Simulation summary

formula, space group, system, method, remark, result, experiment
orthorhombic BaGa2Se4, #66, "ε_biax = +2.25% in the (010) plane, all other strains zero", HSE06, -, calculated minimum direct band gap 3.063 eV, -
orthorhombic As2BaCaCd, #36, -, HSEsol, -, calculated minimum direct band gap 1.273 eV, -
orthorhombic C10H4F2O2Se, #62, -, rVV10, -, calculated minimum direct band gap 3.114 eV, -
NaB6C, Amm2, -, HSE06, -, calculated minimum direct band gap 2.627 eV; direction-averaged hole mass mh (harmonic mean) 0.439 m_0, -
rhombohedral Ag3Na2P2Rb, #166, -, TASK, -, calculated minimum direct band gap 1.362 eV, -
orthorhombic Al4BaPbSe4Te4, #21, -, vdW-DF-C09, -, calculated minimum direct band gap 2.067 eV, -
orthorhombic PbSnO3 (lead metastannate), #62, at a pressure of 6 GPa, HSE06, -, calculated minimum direct band gap 3.297 eV, "PbSnO3 (Fd-3m) at ambient pressure: band gap = 2.8 eV (powder, UV-vis diffuse reflectance)"
B5P3As2, C2, -, HSE06@PBE, -, calculated minimum direct band gap 2.904 eV, -
trigonal Ga2In4Se3Te3, #156, at a pressure of 8 GPa, HSE06+D3, -, calculated minimum direct band gap 1.351 eV, -
tetragonal AgBa2F2LiTe2, #115, -, LDA, -, calculated minimum direct band gap 1.806 eV, -
LaAg5Te4, C2/m, -, HSE06, -, calculated minimum direct band gap 0.755 eV, -
MgHg3S2TeSe, Pm, -, HSEsol, -, calculated minimum direct band gap 0.333 eV, -
orthorhombic CdSTe2Zn2, #21, -, HSE12, -, calculated minimum direct band gap 1.099 eV, -
rhombohedral Rb3SeTe3V, #160, in the unit cell of Rb3NbSeTe3, TASK, -, calculated minimum direct band gap 1.321 eV, -
monoclinic K2MgSe3SiTe, #8, -, AK13, -, calculated minimum direct band gap 3.248 eV, -
monoclinic Ag3AsCd2O6, #12, -, vdW-DF2, doubtful: the gap is so narrow that the bands may be crossed or inverted, calculated minimum direct band gap 0.167 eV, -